{"compound": "AgCl (silver monochloride)", "space_group": "R3m, no. 160", "system": "(11-20) slab, film 6.3 angstroms in thickness", "method": "HISS", "calculated smallest direct gap [eV]": 3.831, "measured": "bulk AgCl (Fm-3m): smallest direct gap = 5.1 eV (roughly, at an unstated temperature, from the absorption edge)"}
{"compound": "MoCuRu3Ni3", "space_group": "Pmm2", "method": "PET-OMat-S (machine-learned potential)", "volume [Å³/atom]": 13}
{"compound": "Pd3Pt", "space_group": "P-6m2, no. 187", "method": "DFT (PBEsol)", "volume [Å³/atom]": 15}
{"compound": "Al2BaZn", "space_group": "R-3m, no. 166", "method": "r²SCAN+D3(BJ)-ATM", "density of states within about 0.2 eV of the Fermi level [states/eV per atom]": 0.556, "mean Fermi velocity [10⁵ m/s]": 4.964}
{"compound": "AsInSeZn", "space_group": "R3m, no. 160", "system": "Ga(Zn) defect, substituted fraction x = 1/7", "method": "DFT (r2SCAN)", "calculated widest gap near the Fermi level [eV]": 0.338, "calculated gap between filled and empty levels [eV]": 0.000}
{"compound": "Bi2HfP2Ti3 (11-20) surface", "space_group": "P3m1, no. 156", "system": "film 3.7 angstroms in thickness", "method": "DFT (r2SCAN)", "density of states within about 0.2 eV of the Fermi level [states/eV per atom]": 0.674}
{"compound": "CaCo4LaP4", "space_group": "P4/mmm, no. 123", "system": "neutral V(Ca) defect, 40 atoms per supercell", "method": "HISS", "density of states within about 0.4 eV of the Fermi level [states/eV per atom]": 0.282, "spin polarisation near the Fermi level [%]": 4.27, "net spin moment of the cell [μB]": 20.79, "largest spin moment on one atom [μB]": 1.422}
{"compound": "Cd3S3SeZn", "space_group": "Amm2, no. 38", "system": "neutral Cd(i) defect, 32-atom supercell, elemental reference states", "method": "hybrid DFT (HSE06)", "formation energy [eV]": 2.5}
{"compound": "GeLa4P2 (010) surface", "space_group": "Cmcm, no. 63", "system": "film 13.7 angstroms in thickness", "method": "vdW-DF3-opt2", "density of states within about 0.2 eV of the Fermi level [states/eV per atom]": 0.711}
{"compound": "Sb2Se4SnTe", "space_group": "P1, no. 1", "method": "rev-vdW-DF2", "volume [Å³/atom]": 33}
{"compound": "Bi3Se2Te2 (110) surface", "space_group": "C2/m, no. 12", "system": "film 4.2 angstroms in thickness", "method": "DFT (r2SCAN)", "mean distance to the nearest neighbour [Å]": 2.789, "distance between the film's outermost nuclei [Å]": 2.696, "shortest distance between two atoms [Å]": 2.714}
{"compound": "HBiSe2O6", "space_group": "Cc", "system": "sheet, 3 layers", "method": "r²SCAN+D3(BJ)", "remark": "doubtful", "electron affinity [eV]": 2.3}